DFT results

fluorite-type NbH2 [Fm-3m] | PET-OMat-S (machine-learned potential) | bulk modulus: 193 GPa
cadmium tin sulfide (CdSnS₂) [R3̄m, rhombohedral] | PBE | bulk modulus: 62 GPa
ordered MgS₀.₅Se₀.₅ [R3m, rhombohedral] | CHGNet 0.3.0+D3(BJ) (machine-learned potential) | bulk modulus: 44 GPa
CoCuAl [Imma] | EAM (force field) | bulk modulus: 120 GPa
B2 AlIr | revPBE | bulk modulus: 227 GPa
ordered InSb₀.₂₅P₀.₇₅ [P4̄3m, cubic], constrained to the In₄SbAs₃ lattice | SevenNet-l3i5 (machine-learned potential) | bulk modulus: 33 GPa
CaSO₄ [Pmn2₁, orthorhombic] | PBEsol | bulk modulus: 52 GPa; vs observed: CaSO4 (Cmcm): bulk modulus 54.9 GPa (295 K, Voigt-Reuss-Hill average of measured elastic constants)
ordered Si₀.₅Ge₀.₅ [R3̄m, rhombohedral] | PBE | bulk modulus: 74 GPa
ordered GdSe₀.₅S₀.₅ [R3̄m, rhombohedral] | SevenNet-l3i5 (machine-learned potential) | bulk modulus: 74 GPa
HgZn3S3Se [P3m1] | Stillinger-Weber (force field) | bulk modulus: 82 GPa
lutetium niobium silicide (LuNbSi₂) [Pmc2₁, orthorhombic] | PET-OMAD-S (machine-learned potential) | bulk modulus: 138 GPa
indium gallium aluminum phosphide (InGaAlP₃) [Imm2, orthorhombic], constrained to the InGaAlAs₃ lattice | PBE | bulk modulus: 39 GPa
copper indium gallium oxide (Cu₂InGaO₄) [P3̄m1, trigonal] | PBE+D3 | bulk modulus: 132 GPa
scandium aluminum nitride (Sc₂AlN₃) [R3, rhombohedral] | r2SCAN | bulk modulus: 155 GPa
Si7Ge [P-43m] | r2SCAN | bulk modulus: 94 GPa
In2RuFeO6 [R3] | MACE-MPA-0 (machine-learned potential) | bulk modulus: 143 GPa
intermetallic EuNaInHg [P4/nmm, tetragonal] | PET-OMat-S (machine-learned potential) | bulk modulus: 25 GPa
Cu2O [Pn-3m] | PET-OMAD-S (machine-learned potential) | bulk modulus: 124 GPa; vs observed: bulk modulus 105.7 GPa (Cu2O type, 293 K, adiabatic, Hill average from single-crystal elastic constants, ultrasonic pulse)
lead tin mercury telluride (Pb₂SnHgTe₄) [P4/mmm, tetragonal] | PBEsol | bulk modulus: 46 GPa
cesium barium iodide (CsBaI₃) [Pm3̄m, cubic] | AM05 | bulk modulus: 16 GPa
rubidium tungsten bromide (Rb₂WBr₆) [Fm3̄m, cubic] | PET-OMat-S (machine-learned potential) | bulk modulus: 9 GPa
ordered Mg₀.₅Zn₀.₅O [P3m1, trigonal] | SevenNet-0 (machine-learned potential) | bulk modulus: 124 GPa
ZrHfGe₂O₈ [C222, orthorhombic] | CHGNet 0.3.0 (machine-learned potential) | bulk modulus: 166 GPa
GaCuSi₂O₆ [C2/c, monoclinic] | MACE-MPA-0 (machine-learned potential) | bulk modulus: 55 GPa